Compound  Space group  Case  Method  Remark  Result  observed
Zn2CdO3  Cmc21  +3% biaxial strain in the (001) plane  PET-OMat-S+D3(BJ) (machine-learned potential)  -  softest optical mode frequency at q = 0 (negative if unstable) 79.36 cm^-1  -
ordered AlP₀.₂₅As₀.₇₅  Amm2  -  PBEsol  doubtful  average high-frequency dielectric constant 9.237  -
ordered W₀.₅Mo₀.₅Te₂  P6̄m2  -  PBE+D3(BJ)  -  elastic stiffness coefficient c33 69.60 GPa; elastic stiffness coefficient c44 30.62 GPa; VRH Poisson's ratio 0.171  -
β-Si₃N₄  P6₃/m  -  CHGNet 0.3.0 (machine-learned potential)  -  cell volume per atom 10.6 Å3/atom  volume = 10.39 Å³/atom (150 K, diffraction)
WCrO₆  P4/mmm  -2% (001) biaxial strain  r2SCAN  doubtful  highest spin magnetic moment among all atomic sites 0.452 μ_B; energy difference ΔE with respect to the unstrained lattice 21.92 meV per atom  -
RbHgSe  Cmcm  -  WC  -  density of states within about 0.2 eV of the Fermi energy 0.894 states/eV per atom  -
Cr₂Te₂O₉  Fdd2  -  PBE+U  -  magnetic moment per atom 0.15 Bohr magnetons per atom  -
HfSiO₄  I4̄m2  +1.5% (001) biaxial strain  SevenNet-l3i5 (machine-learned potential)  -  energy difference ΔE with respect to the unstrained lattice 4.489 meV per atom; mean in-plane stress (negative in compression) 4.104 GPa  -
CoGe₂  P3̄m1  -  PBE  -  ΔHf 0.04 eV/atom  -
In2GaAlAs4  P3m1  -  r2SCAN  -  theoretical minimum direct band gap 0.169 eV  -
MnCo₄Ni₃  P4̄m2  -2% [001] uniaxial strain  MEAM (force field)  -  cell volume per atom 11.1 Å3/atom  -
tetragonal SiS2  I-42d  +1.5% biaxial strain in the (001) plane  r2SCAN  -  energy difference ΔE with respect to the unstrained lattice 0.720 meV per atom; mean in-plane stress (negative in compression) 0.399 GPa  -
CaMg9Co2  P6/mmm  -  LDA  doubtful: it includes the strain energy of another functional's geometry  ΔHf 0.08 eV/atom  -
WSb  P63/mmc  on the lattice of CrSb  PBEsol  -  nearest-neighbor distance averaged over all atoms 2.704 Å; W-site bond length averaged over the 8 nearest neighbours 2.751 Å  -
W₂TaSi₆  Fmmm  -  SevenNet-0 (machine-learned potential)  -  arithmetic mean of the Voigt and Reuss shear moduli 64.44 GPa; VRH Young's modulus 175.2 GPa  -
MoSn₃S₈  R3̄m  -1.2% (0001) biaxial strain  PET-MAD-S 1.6 (machine-learned potential)  -  energy difference ΔE with respect to the unstrained lattice 1.808 meV per atom; mean in-plane stress (negative in compression) -1.042 GPa  -